Computed values

r2SCAN+rVV10 predicts that monoclinic OsBr6Cl2 (space group P21/c) has a hole DOS effective mass of 5.0 m₀, an effective density of states for holes at T = 300 K of 2.8e+20 cm^-3 and a splitting between the top valence band and the next same-spin band of 0.00 eV.
r²SCAN gives triclinic La3NpO7 (space group P-1) an energy above hull (E_hull) of 0.0 meV/atom, a cohesive energy (E_coh) of 6.97 eV per atom, a density of 7.13 g cm⁻³ and an E_form (SOC) of -3.706 eV per atom.
r²SCAN predicts that orthorhombic Ba3Pt2In9 (space group Immm) has a width of the hyperbolic frequency range of 0.00 eV and a ⟨ε2^inter⟩ (800–2500 nm) of 40.
r²SCAN gives tetragonal K5AuF8 (space group I-4) a c-axis hole effective mass of 38 m₀.
r²SCAN gives tetragonal VPdPt6 (space group P4/mmm) a D(EF) with spin-orbit interaction of 1.14 per eV per atom.
r2SCAN+rVV10 gives monoclinic YSc2In3Se6 (space group C2/m) an effective mass of holes along c* of 0.12 m₀, an a-axis hole effective mass of 0.40 m₀ and a mh* along b of 0.41 m₀.
GW (G0W0 from r2SCAN) gives monoclinic Ca4SnSe5 (space group C2/m) a theoretical bandgap energy of 3.23 eV. In the lab, Sn0.2Ca0.8Se (alloy, Fm-3m) shows a band gap of 2.0 eV (film).
r²SCAN gives orthorhombic CaIrGe2 (space group Cmcm) a R(450 nm) of 41 %, a R(550 nm) of 45 %, a R(633 nm) of 44 % and a R(650 nm) of 44 %.
r²SCAN gives Hf6NiRu5 (space group Immm) an average QTAIM charge of Hf of 1.55 e, an average QTAIM charge of Ni of -1.00 e and an average QTAIM charge of Ru of -1.66 e.
r²SCAN gives tetragonal FrGa3 (space group I-4m2) a G of 29.1 GPa, a modulus of elasticity of 68.0 GPa, a Poisson's ratio ν of 0.17, a density of 6.64 g cm⁻³, a bulk modulus B of 34.1 GPa and an A^U of 0.35.
r2SCAN+rVV10 gives C16H14ClNO4 (space group P-1) an energy above hull (E_hull) of 256 meV/atom, a cohesive energy (E_coh) of 5.06 eV per atom and a density of 1.53 g cm⁻³.
r²SCAN gives rhombohedral Y12ScC7 (space group R-3) a Drude plasma frequency of 1.25 eV, an rms band velocity at the Fermi level of 1.81 ×10⁵ m/s, a ρ0 × λ of 61.0 ×10⁻¹⁶ Ω m², a plasma frequency along the direction where it is lowest of 1.16 eV, a max. plasma freq. of 1.40 eV and a product of bulk resistivity and mean free path (ρ0λ) along the optimal axis of 50.1 ×10⁻¹⁶ Ω m².